First-principles data

Pd4Au3Ag2In3 (P-3m1) was studied in vdW-DF-cx (remark: doubtful: it includes the strain energy of another functional's geometry), where its heat of formation equals -0.28 eV per atom. rutile niobium dioxide was studied in PBE, where its heat of formation equals -2.51 eV per atom. Measurements on it find a formation enthalpy of -797 kJ/mol (rutile type). Within MACE-MPA-0 (machine-learned potential), monoclinic Al1 As5 Ga7 N3 (Cm, no. 8) is found to have a heat of formation of -0.24 eV per atom. Within PBEsol, cubic P1 Pb2 Sc1 Te6 (Fm-3m, no. 225) is found to have a heat of formation of -0.02 eV per atom. tetragonal Ge1 In1 S4 Sb1 (I-4m2, no. 119) was studied in PBEsol, where its heat of formation equals -0.30 eV per atom. Cd4Hg4Te7Se (P3m1) was studied in RPBE (remark: doubtful: it includes the strain energy of another functional's geometry), where its heat of formation equals -0.33 eV per atom. tetragonal Ba2 O6 Sb1 Ta1 (P4/mmm, no. 123) was studied in LAK (remark: doubtful: it includes the strain energy of another functional's geometry), where its heat of formation equals -2.73 eV per atom. rhombohedral Ga1 Se1 Te1 Tl1 (R3m, no. 160) was studied in r2SCAN+D3(BJ) (remark: doubtful: it includes the strain energy of another functional's geometry), where its heat of formation equals -0.34 eV per atom. GeSiO4 (I-4m2) was studied in PBEsol, where its heat of formation equals -2.15 eV per atom. rhombohedral Fe2 Ni2 Pt1 (R-3m, no. 166) was studied in PBEsol, where its heat of formation equals 0.02 eV per atom. sulvanite-type copper tantalum sulfide was studied in PBEsol, where its heat of formation equals -0.63 eV per atom. Within LDA, tetragonal Cu1 Mo9 Pt1 Ti1 (P4mm, no. 99) (remark: doubtful: it includes the strain energy of another functional's geometry) is found to have a heat of formation of 0.11 eV per atom. Within PET-OMat-S (machine-learned potential), L11 PtPd (R-3m, no. 166) is found to have a heat of formation of -0.05 eV per atom. Within PBEsol, β-manganese monoboride is found to have a heat of formation of -0.55 eV per atom. As measured, it has a formation enthalpy of -75.3 kJ/mol (298 K). orthorhombic Ga1 Ge1 Lu1 (Imma, no. 74) was studied in PBE, where its heat of formation equals -0.38 eV per atom. Within PBEsol, rhombohedral Bi1 Li2 S6 Sb1 (R-3, no. 148) is found to have a heat of formation of -0.29 eV per atom. B11 TiAg (P4/nmm) was studied in r2SCAN (remark: doubtful: it includes the strain energy of another functional's geometry), where its heat of formation equals -0.04 eV per atom. As measured, it has a formation enthalpy of -3.199 kJ/mol, or -0.01658 eV/atom (powder, direct synthesis calorimetry). tetragonal Al2 Ba1 O6 Sn1 (P4/mmm, no. 123) was studied in LDA (remark: doubtful: it includes the strain energy of another functional's geometry), where its heat of formation equals -2.59 eV per atom. Within WC, Y3InN4 (Pm-3m) (remark: doubtful: it includes the strain energy of another functional's geometry) is found to have a heat of formation of -1.33 eV per atom. Within PBE, trigonal B2 N1 Sb1 (P3m1, no. 156) is found to have a heat of formation of 0.80 eV per atom. A freestanding sheet of Nb1 Pd1 Ta1 Te6 was studied in rVV10 (remark: doubtful: it includes the strain energy of another functional's geometry), where its heat of formation equals -0.10 eV per atom. Within SevenNet-0 (machine-learned potential), cubic C4 Hf1 Ta3 (Pm-3m, no. 221) is found to have a heat of formation of -0.75 eV per atom. trigonal Ga2 Ge2 Te5 (P-3m1, no. 164) was studied in LDA (remark: doubtful: it includes the strain energy of another functional's geometry), where its heat of formation equals -0.12 eV per atom. Within LDA, monoclinic Al1 As2 In7 P6 (Pm, no. 6) is found to have a heat of formation of -0.25 eV per atom.